DFT results

[HSE06+D3(BJ)] Ge3C, (11-20)-oriented slab, ≈7 Å thick, Ge → Sn substitution at the outermost Ge sites (remark: doubtful: the step to a band edge, which was taken from another method's bands, may not hold here): calculated VBM–CBM gap = 0.31 eV
[PW91] wurtzite CdS(11-20) surface in P63mc, 4.2 Å slab: calculated VBM–CBM gap = 2.44 eV [lab value: bulk CdS (P63mc): band gap = 2.4 eV (bulk)]
[LDA] Ni3Te2(100) surface in P21/m, 12.2 Å slab: calculated VBM–CBM gap = 0.00 eV
[HSE06@PBE] ordered Cd0.25Mg0.75Se0.25Te0.75 in Pmm2: calculated VBM–CBM gap = 2.49 eV
[PBEsol] ordered In0.5Al0.5P0.5As0.5(11-20) surface in R3m, 12.4 Å slab: calculated VBM–CBM gap = 1.02 eV
[r2SCAN] fcc Co(111) surface, 8.1 Å slab: calculated VBM–CBM gap = 0.00 eV [lab value: bulk Co (A1, Fm-3m): band gap = 0 eV (metallic, no gap)]
[HSE06] In3PAs2(100) surface in I-4m2, 6.4 Å slab: calculated VBM–CBM gap = 1.08 eV [lab value: bulk In3PAs2 (alloy, F-43m): band gap = 0.7 eV (0 K, transmission edge and photoluminescence)]
[r2SCAN] HfZrN2 in Pmmn, (100) surface, 7.9 Å film: calculated VBM–CBM gap = 0.00 eV